Within HSE12s, MnFe4Pt3Pd4 (Pmmm) (+3% shear strain between [100] and [010]) (remark: not the ground state) is found to have a N(E) within ~0.4 eV of E<sub>F</sub> of 0.317 states/eV per atom, a spin polarization P close to the Fermi level of -27.32 % and a maximum atom-resolved spin moment of 4.403 μB. TaMo<sub>3</sub>Se<sub>8</sub> (P-6m2, hexagonal) (biaxial ε<sub>∥</sub> = +0.8%, (0001) plane) was studied in LDA, where its N(E) within ~0.4 eV of E<sub>F</sub> equals 0.199 states/eV per atom. Within vdW-DF-cx, Sc<sub>3</sub>As<sub>2</sub>Se (P6<sub>3</sub>/mmc, hexagonal) (ε_[0001] = -1.5%, uniaxial) is found to have a N(E) within ~0.4 eV of E<sub>F</sub> of 0.315 states/eV per atom. In the lab, unstrained VAu4 (I4/m) shows an ordered moment of 1 μB (for V, pulsed-field magnetization). VAu4 (C2/m) (-2.4% biaxial strain in the (001) plane) was studied in r²SCAN, where its N(E) within ~0.4 eV of E<sub>F</sub> equals 0.488 states/eV per atom, its maximum atom-resolved spin moment equals 2.415 μB, its strain energy equals 9.825 meV per atom and its average in-plane normal stress (+ tensile, − compressive) equals -2.875 GPa. Y<sub>4</sub>CSeS (Imma, orthorhombic) was studied in WC, where its N(E) within ~0.4 eV of E<sub>F</sub> equals 0.563 states/eV per atom. Ca2PdPt5Al4 (Cmmm) was studied in HSEsol (remark: doubtful), where its N(E) within ~0.4 eV of E<sub>F</sub> equals 0.205 states/eV per atom. Within r²SCAN, Nb<sub>2</sub>MnTe<sub>4</sub> (C2/m, monoclinic) (++− spin pattern) is found to have a N(E) within ~0.4 eV of E<sub>F</sub> of 0.392 states/eV per atom, a spin polarization P close to the Fermi level of 4.54 %, a maximum atom-resolved spin moment of 4.266 μB and a ΔE vs. the calculation with initially parallel spins of 2.043 meV per Mn atom. Fe2Al3Ga (Fd-3m) (on the lattice of Fe2Al3Si) was studied in HISS, where its N(E) within ~0.4 eV of E<sub>F</sub> equals 0.264 states/eV per atom.